Simulation summary

formula, space group, system, method, remark, result, experiment
MgZr3O, Pm-3m, -, DFT-LDA, without LO-TO splitting, maximum zone-center phonon frequency (no LO-TO splitting) 504 cm⁻¹, -
ordered AlSb0.5As0.5, No. 123, -, DFT-LDA, -, volume 20.3 A^3/atom, -
TaWPt6, P-6m2, -, GGA-PBEsol, -, electronic density of states near the Fermi level (within about 0.2 eV) 0.427 states/eV per atom; G_H 118.0 GPa; Hill-averaged Young's modulus 313.1 GPa; single-crystal elastic constant C11 493.7 GPa; single-crystal elastic constant C12 218.9 GPa; single-crystal elastic constant C13 201.7 GPa, -
Sb2Se2Te, R3m, +2.4% uniaxial strain along [1-100], HSE06+D3(BJ), -, theoretical direct band gap 0.405 eV; strain energy per atom 3.147 meV/atom; uniaxial normal stress (compression negative) 1.728 GPa, -
Mg5OSe4, No. 119, -, MACE-MPA-0+D3(BJ) (machine-learned potential), -, ΔE_f -1.46 eV per atom, -
NiAs-type BaO, -, -, r2SCAN meta-GGA, without LO-TO splitting, maximum zone-center phonon frequency (no LO-TO splitting) 432 cm⁻¹, BaO (Fm-3m): highest zone-centre phonon = 146 cm⁻¹ (infrared TO mode)
CaRh3GaGe, P-6m2, -, r²SCAN+D3(BJ)+SOC, -, volume 16.8 A^3/atom, -
BaZrO3, No. 140, -, r2SCAN meta-GGA, doubtful, theoretical band gap E_g 3.73 eV, "BaZrO3 (cubic perovskite, Pm-3m): band gap = 5.3 eV"
In7PAs6, No. 160, -, r²SCAN+D4, -, ΔE_f -0.37 eV per atom, -
Ti2N, No. 63, -, HISS, -, theoretical band gap E_g 0.00 eV, -
MgHfCu4, No. 216, -, optPBE-vdW, -, ΔE_f -0.14 eV per atom, -
NaNiCl3, No. 148, -, HSE06 hybrid DFT, -, volume 21.6 A^3/atom, -
MgIn2S4, No. 111, -, PET-MAD-S 1.6 (machine-learned potential), without LO-TO splitting, maximum zone-center phonon frequency (no LO-TO splitting) 343 cm⁻¹, -
Sb2S2Te, R-3m, -, rev-vdW-DF2, without LO-TO splitting, maximum zone-center phonon frequency (no LO-TO splitting) 249 cm⁻¹, -
TiSiC2, P-4m2, -, GGA-PBEsol, without LO-TO splitting, maximum zone-center phonon frequency (no LO-TO splitting) 760 cm⁻¹, -
La2CCl2, No. 164, -, r²SCAN+D3(BJ), -, volume 26.1 A^3/atom, -
Mn2InSn, No. 123, -, HSE06 hybrid DFT, not the ground state; doubtful, ΔE_f 0.02 eV per atom, -
La2WN4, No. 70, -, HSE06 hybrid DFT, -, theoretical band gap E_g 2.41 eV, -
CoNi3Pd2, No. 156, -, TASK, -, electronic density of states near the Fermi level (within about 0.2 eV) 1.231 states/eV per atom; spin polarization near E_F -72.50 %; highest spin moment of any atom 2.031 μ_B, -
β-NbNO, -, "+1.5% (010) biaxial strain, out-of-plane dimension fixed", OFR2, -, theoretical direct band gap 1.928 eV, NbNO (P21/c): band gap = 2.1 eV (film)
CuSnAsTe, No. 160, -, GGA-PBEsol, -, volume 26.7 A^3/atom, -
Ba2Sr2P2O, I4/mmm, -, HSE06 hybrid DFT, -, bulk elastic modulus 50 GPa, -
Nb2Pd, No. 69, (100) plane strained biaxially by -1%, GGA-PBEsol, -, wavenumber of the lowest-lying optical phonon at the Brillouin zone centre (negative if imaginary) 97.83 cm⁻¹, -
NaTlCdS2, No. 12, -, PET-OMAD-S (machine-learned potential), -, G_H 13.00 GPa; Hill-averaged Young's modulus 33.89 GPa; polycrystalline Poisson's ratio ν (Hill average) 0.304; v_L (polycrystal) 2.933 km/s; shear sound speed (polycrystalline) 1.557 km/s; Debye temperature from elastic wave velocities 177.1 K, -
Mg2RhIn3, No. 166, -, HSE06 hybrid DFT, -, ΔE_f -0.24 eV per atom, -
ZrGeO4, Pmn21, -, r2SCAN meta-GGA, -, crystal density 5.694 g/cm³; average nearest-neighbor distance ⟨d_NN⟩ 1.938 Å; unit-cell edge length a 3.093 Å; b-axis lattice constant 9.326 Å; cell length c 4.608 Å; mean bond length between the Zr site and its 6 nearest neighbours 2.082 Å, -
HfMoN, No. 129, -, HSE06 hybrid DFT, without LO-TO splitting, maximum zone-center phonon frequency (no LO-TO splitting) 597 cm⁻¹, -
Ba2CaAl, No. 123, -, GGA-PBEsol, -, electronic density of states near the Fermi level (within about 0.2 eV) 0.910 states/eV per atom; average Fermi velocity 2.936 10⁵ m/s; G_H 11.04 GPa; Hill-averaged Young's modulus 26.93 GPa; single-crystal elastic constant C11 31.93 GPa; single-crystal elastic constant C12 10.55 GPa, -
AgIn, I41/amd, -, HSE06 hybrid DFT, -, theoretical band gap E_g 0.00 eV, -
ZrNb2ReS8, No. 156, "+1.6% (0001) biaxial strain, out-of-plane dimension fixed", PBEsol+DMFT, -, largest long-lived d-shell local moment in the paramagnetic state 0.311 μ_B; highest instantaneous on-site magnetic moment of the d electrons 1.702 μ_B; mass enhancement m*/m 1.173, -
KH3N3C3O3Cl, R3m, -, MACE-MPA-0 (machine-learned potential), -, wavenumber of the lowest-lying optical phonon at the Brillouin zone centre (negative if imaginary) 42.06 cm⁻¹, -
Pd7In, No. 225, -, r2SCAN meta-GGA, doubtful, electronic density of states near the Fermi level (within about 0.2 eV) 1.333 states/eV per atom, -